Compound	Space group	System	Theory	Atomic volume [A^3/atom]	experimental value
Mn3.75Zr1.25Si3	P63/mcm	random alloy	DFT-r2SCAN	14.7	-
C18H6F6N2O4	P21/c	-	r2SCAN+rVV10	10.3	-
MgSn(BO3)2	R-3	-	DFT-r2SCAN	9.6	volume = 9.55 Å³/atom (diffraction)
LaY0.5Pd0.5O3	Pnma	random alloy	DFT-r2SCAN	14.2	-
Ta2VO6	P42/mnm	-	r2SCAN+U	11.6	volume = 11.05 Å³/atom (diffraction)
Ti2CBi	Pmmn	-	r2SCAN+rVV10	17.6	-
Fe0.5Y0.5Pd3	Pm-3m	random alloy	DFT-r2SCAN	15.8	-
TiCu0.25Ni0.75Si	Pnma	random mixed crystal	DFT-r2SCAN	13.1	-
Cu3SbS4	Pmn21	-	DFT-r2SCAN	19.4	Cu3SbS4 (I-42m): volume = 19.55 Å³/atom (diffraction)
Sr6MnIn(BO3)6	P-1	-	r2SCAN+U	12.1	-
V2CSe2	P-3m1	-	r2SCAN+rVV10	14.9	-
NdRu2P2	I4/mmm	-	DFT-r2SCAN	16.9	-
pyrochlore yttrium dititanate	-	-	DFT-r2SCAN	11.7	volume = 11.70 Å³/atom (293 K, diffraction)
Cu2Hg0.5Fe0.5GeS4	I-42m	random mixed crystal	DFT-r2SCAN	19.1	-
Ta5Ge2.25Ga0.75	I4/mcm	random mixed crystal	DFT-r2SCAN	16.5	-
La0.762Nd0.238AlO3	Pm-3m	random alloy	DFT-r2SCAN	10.8	-
Th(HPO3)2	P-3m1	-	r2SCAN+rVV10	14.0	-
Fe0.25W0.75	Im-3m	random mixed crystal	DFT-r2SCAN	15.0	-
Cu2Al2SeS3	C2	-	DFT-r2SCAN	19.1	-
Sr2GeN2	P42/mbc	-	DFT-r2SCAN	18.6	volume = 18.74 Å³/atom (diffraction)
InGeSe	R-3m	-	r2SCAN+rVV10	27.3	-
Ge0.262Sn0.738O2	P42/mnm	random mixed crystal	DFT-r2SCAN	11.3	-
PdBi2	I4/mmm	-	r2SCAN+rVV10	24.6	volume = 24.46 Å³/atom (diffraction)
forsterite (Mg2SiO4)	Pnma	-	DFT-r2SCAN	10.3	volume = 10.34 Å³/atom (diffraction)